First-principles data

TiTaWMo [Pmmm] | PBEsol (remark: without LO-TO splitting) | maximum zone-center phonon frequency (no LO-TO splitting): 273 cm⁻¹
orthorhombic ordered Ge0.5Si4.5C [Pmm2] | r2SCAN (remark: without LO-TO splitting) | maximum zone-center phonon frequency (no LO-TO splitting): 630 cm⁻¹
α-CaF2, +1.12% shear, axes [110] and [001] | PBEsol (remark: without LO-TO splitting) | maximum zone-center phonon frequency (no LO-TO splitting): 320 cm⁻¹; vs measured: unstrained CaF2 (fluorite, Fm-3m): highest zone-centre phonon = 320 cm⁻¹ (Raman spectroscopy)
Si2Sb2TeSe5 [P1] | r2SCAN+D3(BJ) (remark: without LO-TO splitting) | maximum zone-center phonon frequency (no LO-TO splitting): 536 cm⁻¹
LiZnPO4 [I-4] | PET-OMAD-S+D3(BJ) (machine-learned potential) (remark: without LO-TO splitting) | maximum zone-center phonon frequency (no LO-TO splitting): 1006 cm⁻¹
tetragonal BeZnGe2As4 [I-4], uniaxial strain ∥ [110]: +0.5% | r2SCAN (remark: without LO-TO splitting) | maximum zone-center phonon frequency (no LO-TO splitting): 505 cm⁻¹
tetragonal SrRh2B2N [I4/mmm], pressurized to 5 GPa | HSEsol (remark: without LO-TO splitting) | maximum zone-center phonon frequency (no LO-TO splitting): 1239 cm⁻¹
Mn2N [P63/mmc], +3.6% biaxial strain in the (0001) plane | r2SCAN (remark: without LO-TO splitting) | maximum zone-center phonon frequency (no LO-TO splitting): 541 cm⁻¹